Simulation summary

[r²SCAN] La8Ge5Te (space group I-4) (remark: the magnetic order is undecided): largest atomic magnetic moment = 0.09 Bohr magnetons, magnetization = 0.04 T, modulus of the electron spin polarization P(EF) = 31 %, min(E_non-FM) − EFM = 1 meV per magnetic atom
[r²SCAN] Y3MnC3 (space group Cmcm): largest atomic magnetic moment = 0.88 Bohr magnetons, magnetization = 0.00 T, modulus of the electron spin polarization P(EF) = 0.00 %, min(E_non-FM) − EFM = -38 meV per magnetic atom
[r²SCAN] Fe3Co2In3 (space group R3m): largest atomic magnetic moment = 3.03 Bohr magnetons, magnetization = 1.04 T, modulus of the electron spin polarization P(EF) = 48 %, min(E_non-FM) − EFM = 9 meV per magnetic atom
[r²SCAN] intermetallic ZrCoZn (space group Cmcm) (remark: the magnetic order is undecided): largest atomic magnetic moment = 0.47 Bohr magnetons, magnetization = 0.00 T, modulus of the electron spin polarization P(EF) = 0.00 %, min(E_non-FM) − EFM = -1 meV per magnetic atom
[r²SCAN] MnFe3Si4 (space group R3): largest atomic magnetic moment = 2.23 Bohr magnetons, magnetization = 0.676 T, modulus of the electron spin polarization P(EF) = 80 %, min(E_non-FM) − EFM = 12 meV per magnetic atom
[r²SCAN] MoSi2-type FeAl2: largest atomic magnetic moment = 0.90 Bohr magnetons, magnetization = 0.00 T, modulus of the electron spin polarization P(EF) = 0.00 %, min(E_non-FM) − EFM = -18 meV per magnetic atom
[r²SCAN] Ca3Hg (space group Pnma) (remark: the magnetic order is undecided): largest atomic magnetic moment = 0.11 Bohr magnetons, magnetization = 0.00 T, modulus of the electron spin polarization P(EF) = 52 %
[r²SCAN] manganese nickel antimonide (MnNi12Sb3) (space group P4/mmm) (remark: the magnetic order is undecided): largest atomic magnetic moment = 3.66 Bohr magnetons, magnetization = 0.39 T, modulus of the electron spin polarization P(EF) = 12 %, min(E_non-FM) − EFM = 3 meV per magnetic atom
[r²SCAN] intermetallic Cr2Mn3Ga (space group P-3m1): largest atomic magnetic moment = 3.71 Bohr magnetons, magnetization = 0.63 T, modulus of the electron spin polarization P(EF) = 20 %
[r²SCAN] yttrium plutonium selenide (Y5Pu3Se8) (space group R-3m) (remark: the magnetic order is undecided): largest atomic magnetic moment = 5.21 Bohr magnetons, magnetization = 0.52 T, modulus of the electron spin polarization P(EF) = 42 %, min(E_non-FM) − EFM = 0.0 meV per magnetic atom
[r²SCAN] intermetallic MnAl3 (space group Pnma): largest atomic magnetic moment = 2.83 Bohr magnetons, magnetization = 0.00 T, modulus of the electron spin polarization P(EF) = 0.00 %, min(E_non-FM) − EFM = -110 meV per magnetic atom
[r²SCAN] chromium germanide (CrGe2) (space group I4/mmm): largest atomic magnetic moment = 2.93 Bohr magnetons, magnetization = 0.00 T, modulus of the electron spin polarization P(EF) = 0.00 %, min(E_non-FM) − EFM = -16 meV per magnetic atom
[r²SCAN+rVV10] manganese mononitride (MnN) (space group F-43m): largest atomic magnetic moment = 2.80 Bohr magnetons, magnetization = 0.00 T, modulus of the electron spin polarization P(EF) = 0.00 %, min(E_non-FM) − EFM = -150 meV per magnetic atom; vs experiment: MnN (θ, tetragonally distorted rocksalt, I4/mmm): ordered moment 3.3 μB (for Mn, 298 K, neutron powder diffraction)
[r²SCAN] CrB-type ScGa (remark: the magnetic order is undecided): largest atomic magnetic moment = 0.10 Bohr magnetons, magnetization = 0.06 T, modulus of the electron spin polarization P(EF) = 24 %, min(E_non-FM) − EFM = 2 meV per magnetic atom
[r²SCAN] FeCo2Sn3 (space group Pmma): largest atomic magnetic moment = 2.66 Bohr magnetons, magnetization = 0.00 T, modulus of the electron spin polarization P(EF) = 0.00 %
[r²SCAN] UZnAs2 (space group P4/nmm) (remark: the magnetic order is undecided): largest atomic magnetic moment = 2.56 Bohr magnetons, magnetization = 0.44 T, modulus of the electron spin polarization P(EF) = 55 %
[r²SCAN+rVV10] intermetallic Nb6FePt (space group Pm-3): largest atomic magnetic moment = 2.61 Bohr magnetons, magnetization = 0.00 T, modulus of the electron spin polarization P(EF) = 0.00 %, min(E_non-FM) − EFM = -112 meV per magnetic atom
[r²SCAN] intermetallic Pd13Au3 (space group Amm2): largest atomic magnetic moment = 0.35 Bohr magnetons, magnetization = 0.19 T, modulus of the electron spin polarization P(EF) = 62 %, min(E_non-FM) − EFM = 7 meV per magnetic atom
[r²SCAN] gold neptunium nitride (AuNpN) (space group P4/nmm): largest atomic magnetic moment = 2.63 Bohr magnetons, magnetization = 0.64 T, modulus of the electron spin polarization P(EF) = 89 %, min(E_non-FM) − EFM = 85 meV per magnetic atom
[r²SCAN] Sc6Ni16Ge7 (space group Fm-3m) (remark: the magnetic order is undecided): largest atomic magnetic moment = 0.04 Bohr magnetons, magnetization = 0.03 T, modulus of the electron spin polarization P(EF) = 1 %, min(E_non-FM) − EFM = 3 meV per magnetic atom
[r²SCAN] neptunium rhodium arsenide (Np2Rh3As) (space group R-3m): largest atomic magnetic moment = 3.50 Bohr magnetons, magnetization = 0.00 T, modulus of the electron spin polarization P(EF) = 0.00 %, min(E_non-FM) − EFM = -13 meV per magnetic atom
[r²SCAN] intermetallic Y2CuAl3 (space group Cm): largest atomic magnetic moment = 0.10 Bohr magnetons, magnetization = 0.05 T, modulus of the electron spin polarization P(EF) = 35 %, min(E_non-FM) − EFM = 6 meV per magnetic atom
[r²SCAN] intermetallic Y5Al2Bi2 (space group Cmce): largest atomic magnetic moment = 0.12 Bohr magnetons, magnetization = 0.04 T, modulus of the electron spin polarization P(EF) = 41 %, min(E_non-FM) − EFM = 5 meV per magnetic atom
[r²SCAN] intermetallic Mn3Co4Ga (space group I4/mmm): largest atomic magnetic moment = 3.12 Bohr magnetons, magnetization = 1.55 T, modulus of the electron spin polarization P(EF) = 72 %, min(E_non-FM) − EFM = 94 meV per magnetic atom
[r²SCAN] Cu3ScO6 (space group Cmmm): largest atomic magnetic moment = 0.92 Bohr magnetons, magnetization = 0.00 T, min(E_non-FM) − EFM = -66 meV per magnetic atom
[r²SCAN] lanthanum rhodium arsenide (LaRh2As2) (space group P4/nmm) (remark: the magnetic order is undecided): largest atomic magnetic moment = 0.35 Bohr magnetons, magnetization = 0.00 T, modulus of the electron spin polarization P(EF) = 0.00 %, min(E_non-FM) − EFM = -1 meV per magnetic atom
[r²SCAN] Y2Ni3B6 (space group Cmmm): largest atomic magnetic moment = 0.31 Bohr magnetons, magnetization = 0.06 T, modulus of the electron spin polarization P(EF) = 17 %, min(E_non-FM) − EFM = 4 meV per magnetic atom
[r²SCAN] CrTiN2 (space group R-3m): largest atomic magnetic moment = 2.23 Bohr magnetons, magnetization = 0.65 T, modulus of the electron spin polarization P(EF) = 81 %, min(E_non-FM) − EFM = 132 meV per magnetic atom
[r²SCAN] manganese iron germanide (Mn4FeGe3) (space group P-31m): largest atomic magnetic moment = 3.45 Bohr magnetons, magnetization = 1.58 T, modulus of the electron spin polarization P(EF) = 15 %, min(E_non-FM) − EFM = 90 meV per magnetic atom; vs experiment: Mn0.8Fe0.2Ge0.6 (alloy, P63/mcm): saturation moment per atom 1.312 μB (Sucksmith balance)
[r²SCAN+rVV10] CoBe3 (space group Fm-3m) (remark: the magnetic order is undecided): largest atomic magnetic moment = 0.26 Bohr magnetons, magnetization = 0.00 T, modulus of the electron spin polarization P(EF) = 0.00 %, min(E_non-FM) − EFM = -1 meV per magnetic atom
[r²SCAN] lanthanum monosilicide (LaSi) (space group Cmcm) (remark: the magnetic order is undecided): largest atomic magnetic moment = 0.07 Bohr magnetons, magnetization = 0.03 T, modulus of the electron spin polarization P(EF) = 19 %
[r²SCAN] intermetallic Ti2CuGa (space group P4/mmm) (remark: the magnetic order is undecided): largest atomic magnetic moment = 0.71 Bohr magnetons, magnetization = 0.35 T, modulus of the electron spin polarization P(EF) = 13 %, min(E_non-FM) − EFM = 2 meV per magnetic atom